| formula | space group | system | theory | remark | result | lab value |
|---|---|---|---|---|---|---|
| Al2SeO6 | Pnnm | - | r2SCAN meta-GGA | - | theoretical density 4.49 g/cm3; signed distance to the hull of all other phases (positive above) 38 meV/atom; crystal binding energy relative to isolated atoms 5.05 eV atom⁻¹ | - |
| CuAu3Ga2Al2Te8 | P-4, No. 81 | temperature: 600, bands: hse06, carriers: holes, doping: 19 | strained cells' stresses (r2SCAN) | - | P-wave modulus (AMSET input) 84 GPa | - |
| MnAg3 | Pm-3m, No. 221 | - | r2SCAN meta-GGA | - | incompressibility 98 GPa | - |
| Mg3VO4 | Pm-3m, No. 221 | temperature: 300 | HSE06 hybrid DFT | without scattering by spins | phonon thermal conductivity in the direction of highest conductivity at 300 K from HSE06 Boltzmann transport calculations 43.90 W/(m K); direction-averaged LTC in the isotopically pure limit at 300 K (phonon BTE at the HSE06 level) 45.88 W/(m K); phonon thermal conductivity along a at 300 K from the BTE with HSE06 force constants 43.90 W/(m K); κ_lat along the b axis at 300 K from the phonon Boltzmann equation in HSE06 43.90 W/(m K); κL along c at 300 K (HSE06, phonon BTE) 43.90 W/(m K) | - |
| Mg3B5C | Cmmm, No. 65 | - | r2SCAN meta-GGA | - | theoretical density 2.82 g/cm3; signed distance to the hull of all other phases (positive above) 36 meV/atom; crystal binding energy relative to isolated atoms 5.00 eV atom⁻¹; density of states at the Fermi energy 0.13 per eV per atom | - |
| NiRuSi4 | P4/mmm, No. 123 | - | r2SCAN meta-GGA | - | elastic shear modulus 52 GPa; Young's modulus (Y) 143 GPa | - |
| GdYO3 | R-3 | - | r2SCAN meta-GGA | - | net magnetic moment μ 0.0 Bohr magnetons per atom | - |
| GaP | P42/mnm | - | HSE06 hybrid DFT | - | phonon thermal conductivity in the direction of highest conductivity at 300 K from HSE06 Boltzmann transport calculations 71.13 W/(m K) | - |
| ScRh2In | I4/mmm, No. 139 | - | r2SCAN meta-GGA | - | incompressibility 164 GPa | - |
| ScMgB4 | P6/mmm, No. 191 | spin-orbit: if heavy | phonons alone in r2SCAN, at 300 K | - | ρph(300 K) from r2SCAN with any SOC correction 10.95 uOhm cm; r2SCAN electron mean free path at 300 K, including any spin-orbit correction 16.2 nm | - |
| CaTm5MgS8 | Immm | (110) surface | r2SCAN meta-GGA | - | surface energy 0.6 J/m^2 | - |
| KTlGa2Te3 | P2/m, No. 10 | (010) surface | r2SCAN+rVV10 | - | surface energy 0.4 J/m^2 | - |
| Cs2AuH2I | P4/mmm | (102) surface | r2SCAN+rVV10 | - | surface energy 0.2 J/m^2 | - |
| NaAg3Sn4Si6As12 | R3m | temperature: 300 | Boltzmann equation in PET-MAD, on a structure that the potential relaxed and DFT didn't | - | coherence fraction κC/κL at 300 K (MLIP, BTE) 16.37 %; fractional four-phonon scattering rate Γ4/Γ_tot of heat-carrying phonons at 300 K from the Boltzmann transport equation (BTE) using an ML interatomic potential 9.7 %; mean free path above which phonons carry half of the heat at 300 K (Boltzmann transport, machine-learned potential) 26.7 nm; lattice thermal conductivity κa at 300 K (Boltzmann transport, ML potential) 1.16 W/(m K); BTE-calculated LTC along the b axis at 300 K using a machine-learning force field (MLFF) 1.16 W/(m K); c-axis phonon thermal conductivity κph at T = 300 K (Boltzmann transport equation, MLFF) 0.86 W/(m K) | - |
| ScMoC2 | P63/mmc | - | anisotropic Eliashberg theory in r2SCAN | - | superconducting transition temperature from anisotropic Eliashberg theory with the r2SCAN functional 51.3 K | - |
| pyrochlore potassium tantalate | - | - | r2SCAN meta-GGA | without LO-TO splitting | maximum zone-center phonon frequency (no LO-TO splitting) 881 cm^-1 | KTaO3 (Pm-3m): highest zone-centre phonon = 543 cm⁻¹ (powder, 300 K, infrared reflectivity) |
| α-PbO2 | Pbcn | - | HSE06 hybrid DFT | - | theoretical smallest direct gap 0.29 eV; theoretical density 9.81 g/cm3; signed distance to the hull of all other phases (positive above) 14 meV/atom | density = 9.75 g/cm³ (α (columbite type)) |
| MgBe4Te4S | P3m1, No. 156 | - | r2SCAN+rVV10 | - | incompressibility 60 GPa | - |
| KSi2As3 | C2/c | - | r2SCAN meta-GGA | - | cell volume per atom 25 A^3/atom | - |
| Pt2Al | Fm-3m, No. 225 | (100) surface | r2SCAN meta-GGA | - | work function 4.7 eV | - |
| Rh3AgIn4 | P4/mmm, No. 123 | - | r2SCAN meta-GGA | - | cell volume per atom 17 A^3/atom | - |
| MgVO3 | Pnma, No. 62 | - | r2SCAN+U | - | ΔEf -2.7 eV atom⁻¹ | - |
| LuY(BO3)2 | R-3 | - | r2SCAN0, of the electrons alone, at long wavelengths | - | refractive index anisotropy (Δn) 0.069; RI 1.728 | - |
| InGaSeS2 | Cmc21 | - | r2SCAN+rVV10 | - | net magnetic moment μ 0.0 Bohr magnetons per atom | - |